With HSE06, we obtain for the lanthanum yttrium tantalum oxide LaYTa2O8 in #3 (+3.6% [010]/[001] shear strain) a calculated direct gap E_g,dir of 5.816 eV, a strain energy of 3.208 meV per atom and a tangential stress of 2.200 GPa.
With rVV10, we obtain for the copper rhodium fluoride Cu2RhF6 in #148 a density of states within about 0.2 eV of the Fermi energy of 0.850 states/eV per atom, a spin polarisation of the electronic states near the Fermi level of -96.86 % and a largest single-site spin moment (m_max) of 0.367 Bohr magnetons.
Calculations on RaMgSbH in #156 (cell parameters taken from RaMgAsH) with r²SCAN+SOC yield a conduction-band effective mass of 0.32 mₑ.
With OFR2, we obtain for Sc2GeS in P3m1 a density of states within about 0.2 eV of the Fermi energy of 0.610 states/eV per atom.
With r2SCAN, we obtain for the Rh-Pt compound Rh2Pt7 in #69 a formation enthalpy of -0.01 eV atom⁻¹.
Calculations on Sn5Ge10Si in P3m1 with PBEsol yield a volume of 26.2 Å³/atom.
Calculations on a two-dimensional crystal of WReSeS3 with r2SCAN (remark: doubtful) yield an E_vac − E_F of 4.25 eV.
Calculations on the calcium carbide Ca2C3 in #58 with DD-PBE0 yield a calculated band gap of 2.54 eV.
With r²SCAN0, we obtain for Sn3Br2I4 in #164 a calculated band gap of 3.09 eV.
Calculations on bcc copper with PBEsol yield a volume of 11.3 Å³/atom. In the lab, Cu (Fm-3m) shows a volume of 11.81 Å³/atom (diffraction).
With HSE06, we obtain for La2C2P4ClF in Pm a formation enthalpy of -0.84 eV atom⁻¹.
Calculations on C7BrF4N in #33 (at p = 1 GPa) with HSE06+D3 yield a conduction-band effective mass of 2.83 mₑ.